crystal	space group	system	functional	computed energy band gap [eV]	experiment
NbSn₂ScO₆	Amm2	-	LAK	2.67	-
white tin (tin)	-	+2.4% (100) biaxial strain	HSE06 hybrid DFT	0.00	unstrained Sn (I41/amd): band gap = 0 eV (a metal, no gap)